r2SCAN predicts that rosiaite (lead metaantimonate) (at 2.5 GPa) has an average volume per atom of 14.3 Å³ per atom. In experiments on PbSb2O6 (P-31m) at ambient pressure, the volume is 14.49 Å³/atom (diffraction). r2SCAN predicts that Ca1 S3 Sr1 Zn1 (space group Cmcm, no. 63) (on the lattice of BaCaZnS3) has a calculated bandgap of 2.80 eV. r²SCAN+rVV10 gives ZrMoS2Te2 (space group P-6m2) an average volume per atom of 24.0 Å³ per atom. PBEsol+DMFT predicts that Fe1 K2 O6 Ru1 (space group R3m, no. 160) (-1.5% uniaxial strain along [0001]) has a largest lasting magnetic moment of any d shell in the paramagnetic regime of 1.666 Bohr magnetons and a maximum instantaneous local moment of a d shell of 2.280 Bohr magnetons.